Crystal, Space group, Case, Method, Calculated smallest direct gap [eV], measured
RuSe2, C2/m, "two-dimensional (2D) nanosheet, layer number N = 1", rVV10, 0.943, -
AgLaO, P4/nmm, "(100) surface plane, thickness t = 8.0 Å", LDA, 0.295, -
AlInBaTe4, P4/nbm, "(100) surface plane, thickness t = 12.8 Å", HSE06, 2.127, -
Zn3Hg2Se5, Imm2, "(100) surface plane, thickness t = 6.2 Å", r2SCAN, 1.650, -
Ni2CoNaO6, C2/m, -, HSE06, 3.105, -
ScInO3, R3m, "(11-20) surface plane, thickness t = 5.1 Å", r2SCAN, 2.568, -
AsP, R-3m, "two-dimensional (2D) nanosheet, 2 layers thick", HSE06+D3(BJ), 2.403, "bulk AsP (alloy, Cmce): band gap = 0.23 eV (FTIR absorption)"
Al2GaP2Sb, Cm, -, r²SCAN-L, 1.129, -
Mo3W2S5Se5, Cm, "two-dimensional (2D) nanosheet, 2 layers thick", vdW-DF2, 1.417, -
Na4LiI5, Immm, "(100) surface, 8.9 Å film", WC, 3.569, -
SnBaS3, Pnma, "(001) surface plane, thickness t = 7.3 Å", r²SCAN+D3(BJ), 1.356, -
FeMgRb2H6, P-3m1, -, LDA, 1.267, -